First-principles data

crystal, symmetry, system, theory, remark, result, expt.
Sc2Ge2SeS4, No. 156, -, SCAN, -, hole mass (harmonic mean over directions) 0.455 m_e, -
Cd8Te3SSe4, No. 160, -, PET-OMat-S (machine-learned potential), -, elastic constant C44 11.68 GPa; highest zone-centre vibration of the computed cell 227.1 cm⁻¹; energy of mixing from Cd2SSe and Cd2TeSe in the R3m structure 6.516 meV/atom; Poisson's ratio (Hill average) 0.347; longitudinal speed of sound in a polycrystal 3.310 km/s; transverse speed of sound in a polycrystal 1.601 km/s, -
Ta2VC3(10-10) surface, No. 164, 8.1-Å-thick slab, vdW-DF-C09, -, density of states within about 0.2 eV of the Fermi level 0.417 states/eV per atom, -
K2NaCoF6, F-43m, -, DFT (PBEsol), -, density 2.784 g/cm³; mean distance to the nearest neighbour 2.195 Å; lattice constant a 8.680 Å; mean distance from K to its 6 nearest neighbours 2.756 Å; mean distance from Na to its 6 nearest neighbours 3.080 Å, -
Ag, Fm-3m, "(111) surface, 12.0 Å film", SCC-DFTB (tight binding), -, surface energy 1.07 J/m2, Ag (Fm-3m): mean surface energy 1.14 J/m² (crystal-vapour)
face-centered cubic Al(110) surface, -, 8.5-Å-thick slab, PBE+D3(BJ), -, work function 3.97 eV, "work function 4.3 eV (fcc, (110) face, ultraviolet photoemission)"
Pb2AlNbO6, No. 123, "neutral Al self-interstitial, 30-atom supercell, referenced to the pure elements", DFT (PBE), -, defect formation energy 2.95 eV, -
In2Al3P4As, No. 160, -, PET-OMat-S+D3(BJ) (machine-learned potential), -, energy of formation -0.37 eV/atom, -
ordered Sn0.625Si0.375, No. 215, -, PET-OMat-S (machine-learned potential), -, volume 30.0 Å³/atom, -
SnGe2O6, No. 5, -, DFT (PBE), -, transverse speed of sound in a polycrystal 1.997 km/s; elastic Debye temperature 264.1 K, -
ZrSn2S6, C2/m, -, r2SCAN+D3(BJ), -, lattice constant a 19.13 Å; lattice constant b 3.657 Å; lattice constant c 5.925 Å; density 4.175 g/cm³; mean distance to the nearest neighbour 2.559 Å; β of the conventional cell 91.13 °, -
MgPb3O4, No. 107, "sheet, 1-layer", rev-vdW-DF2, -, cleavage energy 0.23 J/m2, -
L12 LiAl3(111) surface, -, 9.3-Å-thick slab, DFT (PBE), doubtful, density of states within about 0.2 eV of the Fermi level 0.382 states/eV per atom, -
In2GaAlO6, No. 146, "Sn incorporated on the Al sublattice, substitution level 1/4", DFT (PBE), -, lattice constant a 5.290 Å; lattice constant c 14.39 Å; mean distance from the doped site to its 6 nearest neighbours 2.096 Å; change in volume per atom 3.624 %, -
LaPt2GeSi, P4/nmm, "(100) surface, 8.7 Å film", PW91, -, work function 4.06 eV, -
Bi3SbSeSTe4, -, sheet, HSE06 hybrid DFT, -, theoretical widest gap near the Fermi level 1.313 eV; theoretical gap between filled and empty levels 1.313 eV, -
HfSn2S4Se2, No. 156, -, PBE+D3(BJ), -, lattice constant a 3.695 Å; lattice constant c 17.67 Å, -
Pt5NiSi3(010) surface, No. 38, 5.6-Å-thick slab, r2SCAN meta-GGA, -, density of states within about 0.2 eV of the Fermi level 0.428 states/eV per atom, -
BiSbSe2Te, No. 160, "sheet, 2L", optB88-vdW, -, cleavage energy 0.41 J/m2, -
BC2N, No. 17, "ε_biaxial = -0.8%, strain plane (010)", r2SCAN meta-GGA, -, theoretical widest gap near the Fermi level 2.468 eV; theoretical gap between filled and empty levels 2.468 eV, unstrained BC2N (phase not stated): band gap 2.0 eV
Ga6AsP3Sb2, No. 1, -, PET-OMat-S (machine-learned potential), -, energy of formation -0.28 eV/atom, -
AlInPSb, Pmm2, -, revPBE, doubtful: it includes the strain energy of another functional's geometry, energy of mixing from In2PSb and Al2PSb in the P-4m2 structure 14.37 meV/atom, -
PbSnO2, No. 129, "sheet, 2L", revPBE+D3(BJ), -, electron affinity 3.32 eV, -
CaC2-type BaO2(001) surface, -, 13.8-Å-thick slab, PET-MAD-S 1.6 (machine-learned potential), -, surface energy 0.35 J/m2, -
ordered Ga0.75Al0.25N(11-20) surface, No. 156, 6.4-Å-thick slab, HSE06@PBE, -, theoretical smallest direct gap 3.157 eV, "Ga0.75Al0.25N (alloy, P63mc): band gap 3.95 eV (film, 106 nm, 300 K, spectroscopic ellipsometry)"
Ag6AlSb, No. 25, -, DFT (PBE), -, density of states within about 0.4 eV of the Fermi level 0.251 states/eV per atom, -
NbW2, No. 139, "neutral H at an interstitial site, 27-atom supercell at -1.6% (001) epitaxial strain", DFT (PBE), -, largest shift of a host atom 0.073 Å, -
CuPt-ordered Al0.5Ga0.5As, No. 160, -, DFT (PBE), -, lattice constant a 4.060 Å; lattice constant c 19.88 Å, -
ordered LiCl0.75Br0.25, No. 166, "neutral Li monovacancy (next to 6 Cl), 32-atom supercell, referenced to the pure elements", SevenNet-l3i5 (machine-learned potential), -, defect formation energy 3.49 eV, -
Co2Pd, P-3m1, "Ga substituting for Co, under -1% of biaxial strain in the (0001) plane ({111} on the underlying cubic axes), 12.5% Ga", DFT (PBEsol), -, lattice constant a 2.562 Å; lattice constant c 6.297 Å; mean distance from the doped site to its 12 nearest neighbours 2.558 Å; change in volume per atom 0.824 %, -
Mg4CdCuO6, P2/m, "neutral O vacancy (site 4 of 4), 24-atom cell", DFT-LDA, -, largest spin moment on one atom 0.001 μB, -
TaNbAsP(010) surface, No. 44, 6.8-Å-thick slab, vdW-DF-cx, -, theoretical band gap 0.00 eV, -